C15 Laves phase BaPd2 by r²SCAN+rVV10 → computed energy gap 0.00 eV
BaS3 (P-421m), +0.5% biaxial strain in the (001) plane by vdW-DF-C09 → computed E_g^dir 1.321 eV [experiment: BaS3 (P-421m): optical gap = 2.6 eV (give or take 0.1, at room temperature, from a Tauc plot of transmittance, on a polycrystalline film)]
Sc2RuNi (P4/mmm) by LDA (remark: without LO-TO splitting) → maximum zone-center phonon frequency (no LO-TO splitting) 335 cm^-1
HfS6TiZr (No. 8) by LDA → directionally averaged hole effective mass (harmonic mean) 0.651 m_e
AuNa3O (No. 221) by LDA → K_0 41 GPa
BrCsF6 (No. 166), biaxially strained by +1.5% in the (11-20) plane by HISS+SOC (remark: without LO-TO splitting) → maximum zone-center phonon frequency (no LO-TO splitting) 620 cm^-1 [experiment: unstrained BrCsF6 (R-3): highest zone-centre phonon = 562 cm⁻¹ (powder, Raman)]
BaCaOSe (No. 186) by PBEsol → computed energy gap 2.91 eV
Al3As2InSb2 (No. 160) by PET-OMAD-S (machine-learned potential) → lowest zone-center optical phonon frequency (negative if imaginary) 35.68 cm^-1
Ga5Al2P3Sb4 (R3m), +3% biaxial strain in the (0001) plane, other dimensions held by PBEsol (remark: without LO-TO splitting) → maximum zone-center phonon frequency (no LO-TO splitting) 414 cm^-1
WCoP (P-62m) by HSE06 → computed energy gap 0.00 eV
AuCd2GaO4 (No. 121) by r2SCAN → lowest zone-center optical phonon frequency (negative if imaginary) -102.1 cm^-1
NbPd2 (Immm), -1% biaxial strain in the (100) plane by HSE06 → average DOS within approximately ±0.2 eV of the Fermi level 0.469 states/eV per atom, ⟨v_F⟩ 6.690 10⁵ m/s, energy relative to the unstrained structure 2.874 meV atom⁻¹, ⟨σ_∥⟩ (tension positive) -3.222 GPa
Pt2Au (Fd-3m) by r2SCAN (remark: doubtful) → average DOS within approximately ±0.2 eV of the Fermi level 0.445 states/eV per atom
Ag2SnZn (No. 119) by PBEsol → K_0 90 GPa
GaTeH (P-1) by PBE0-1/3+SOC → computed energy gap 2.61 eV
Ga2GeN4Zn (No. 121), +4.5% biaxial strain in (001), no Poisson relaxation by mBJ → computed E_g^dir 2.273 eV [experiment: unstrained Ga2GeN4Zn (alloy, P63mc): band gap = 3.02 eV]
CaCl4Sr (No. 129), m/n superlattice, m = 2, n = 2 by PBEsol → polycrystalline shear modulus in the Voigt-Reuss-Hill approximation 13.42 GPa, isotropic Young's modulus in the Voigt–Reuss–Hill (VRH) scheme 36.27 GPa, ν (Hill average) 0.351, longitudinal acoustic velocity (polycrystalline average) 4.504 km/s, isotropic aggregate V_S 2.156 km/s, θ_D^el 244.2 K
cubic perovskite CsYbCl3 (Pm-3m) by r2SCAN (remark: doubtful) → direction-averaged optical dielectric constant 3.116, zero-frequency electronic refractive index (directional average) 1.765
Al4As4InSb (No. 44) by PBE0+SOC → computed energy gap 2.14 eV
GaSe2Y3 (No. 71), biaxially strained by +1% in the (001) plane by optB88-vdW → average DOS within approximately ±0.2 eV of the Fermi level 0.254 states/eV per atom
Al4CoRu2 (No. 166), ε_[11-20] = -1%, uniaxial by r2SCAN → lowest zone-center optical phonon frequency (negative if imaginary) 110.2 cm^-1
In5N3P2 (R3m) by PET-MAD-S 1.6 (machine-learned potential) → enthalpy of formation -0.06 eV atom⁻¹
As4Ca3Cu2Mg2 (No. 164), in the unit cell of Sr3Mg2Cu2As4 by r²SCAN+SOC → computed energy gap 0.46 eV
CdHg2MgSe4 (No. 121), ε_[100] = +1.6%, uniaxial by r2SCAN → lowest zone-center optical phonon frequency (negative if imaginary) 21.70 cm^-1